crystal & space group & system & observed & functional & remark & result \\
\hline
monoclinic ordered Al₀.₅Ga₀.₅PO₄ & C2 & - & - & PBE0 & - & theoretical direct gap E_g,dir 7.707 eV \\
Pb3SnS4 & R-3m & at 2 GPa & - & HSE06 & - & theoretical direct gap E_g,dir 0.381 eV \\
InSbO3 & R3m & at 3 GPa & - & HSE06 & - & theoretical direct gap E_g,dir 4.896 eV \\
rock-salt MgTe & - & (001)-plane biaxial strain: +1.5%, cell clamped out of plane & unstrained MgTe (F-43m): band gap = 3.5 eV (quoted in the Experimental column of Table 1) & HSE06 & - & theoretical direct gap E_g,dir 2.789 eV \\
CsCl-type RbH & - & - & RbH (Fm-3m): band gap = 4.91 eV (powder, optical transmission) & TASK & - & theoretical direct gap E_g,dir 5.557 eV \\
cubic HgO₂ & Pa3̄ & - & - & HSE06 & doubtful & theoretical direct gap E_g,dir 0.883 eV \\
cubic Mg₂C & Fm3̄m & (001)-plane biaxial strain: +3%, cell clamped out of plane & - & r²SCAN+D4 & - & theoretical direct gap E_g,dir 1.520 eV \\
monoclinic ordered Rb₂Te₀.₅Se₀.₅S₂ & Cm & - & - & r²SCAN+D3(BJ) & - & theoretical direct gap E_g,dir 1.400 eV \\
Na2PdS2 & Cmc21 & - & - & r²SCAN+rVV10 & - & theoretical direct gap E_g,dir 1.666 eV \\
TiO₂-B & - & shear strain of +0.75% between the [001] and [010] directions & unstrained TiO2 (anatase, I41/amd): smallest direct gap = 3.5 eV & HSE06 & - & theoretical direct gap E_g,dir 4.582 eV \\
rhombohedral ordered Mg₀.₂Cd₀.₈Se₀.₄Te₀.₆ & R3m & at p = 2 GPa & - & r²SCAN+rVV10 & - & theoretical direct gap E_g,dir 0.843 eV \\
rhombohedral InLaTe₂ & R3m & uniaxially strained by -1% along [112̄0] & - & PBEsol & - & theoretical direct gap E_g,dir 1.137 eV \\
cooperite (PtS) & - & uniaxial ε_[100] = -1.5%, ε_⊥ = 0 & unstrained PtS (P42/mmc): optical gap = 0.8 eV (300 K, direct) & PBEsol & - & theoretical direct gap E_g,dir 0.510 eV \\
tetragonal Cu₂SrO₂ & I4₁/amd & (001)-plane biaxial strain: +1.5%, cell clamped out of plane & unstrained Cu2SrO2 (I41/amd): band gap = 3.3 eV (298 K) & AM05 & - & theoretical direct gap E_g,dir 1.763 eV \\
tetragonal ordered Mg₀.₅Zn₀.₅O & I4₁/amd & uniaxially strained by -1.6% along [001] & Mg0.5Zn0.5O (alloy, P63mc): band gap = 4.5 eV (film) & HSE06 & - & theoretical direct gap E_g,dir 4.939 eV \\
tetragonal HfOS & P4/nmm & - & - & MS0 & - & theoretical direct gap E_g,dir 1.519 eV \\
trigonal Mg₄Hg₂SeTe₅ & P3m1 & uniaxially strained by -0.8% along [112̄0] & - & evGW@r²SCAN & - & theoretical direct gap E_g,dir 0.840 eV \\
orthorhombic ZnMg₂O₃ & Immm & - & - & DSH & - & theoretical direct gap E_g,dir 6.726 eV \\
hexagonal GeC & P6̄m2 & biaxially strained by -2% in the (0001) plane & - & HSEsol & - & theoretical direct gap E_g,dir 2.828 eV \\
orthorhombic NaNCO & Cmcm & - & - & PBEsol+D3(BJ) & - & theoretical direct gap E_g,dir 4.751 eV \\
rhombohedral MgCaSe₂ & R3̄m & - & - & ωB97X & - & theoretical direct gap E_g,dir 8.120 eV \\
rhombohedral TiLa₂CaO₆ & R3̄ & - & - & HSE06 & - & theoretical direct gap E_g,dir 5.077 eV \\
cubic AuRb & Fm3̄m & - & - & HSE06 & - & theoretical direct gap E_g,dir 2.767 eV \\
Fr2Ga2P2O & C2/m & on the lattice of Fr2Ga2As2O & - & r²SCANh & - & theoretical direct gap E_g,dir 1.708 eV \\
tetragonal ordered Sc₀.₇₅Al₀.₂₅N & I4/mmm & - & - & HSE06 & - & theoretical direct gap E_g,dir 1.405 eV \\
orthorhombic PdKRbBr₄ & Pmmm & shear strain of +2.25% between the [001] and [100] directions & - & r2SCAN & - & theoretical direct gap E_g,dir 1.497 eV \\
tetragonal MgSrO₂ & P4/nmm & - & - & LDA & - & theoretical direct gap E_g,dir 3.444 eV \\
brownmillerite-type In₂Sr₂O₅ & - & uniaxially strained by -0.8% along [100] & - & HSE06 & - & theoretical direct gap E_g,dir 2.346 eV \\
tetragonal B₅N₄P & I4̄ & uniaxial ε_[001] = +2.4%, ε_⊥ = 0 & - & SOGGA11-X & - & theoretical direct gap E_g,dir 6.672 eV \\
cubic PbSe₂ & Pa3̄ & biaxially strained by -1.2% in the (111) plane & - & HSE06 & - & theoretical direct gap E_g,dir 1.170 eV; strain energy per atom 0.936 meV per atom; mean in-plane stress σ_∥ (positive = tensile) -0.393 GPa \\
hexagonal SrLiP & P6̄m2 & - & - & mTASK & - & theoretical direct gap E_g,dir 2.849 eV \\
MgHg2Be2S5 & Imm2 & - & - & GW (G₀W₀@PBEsol) & - & theoretical direct gap E_g,dir 1.578 eV \\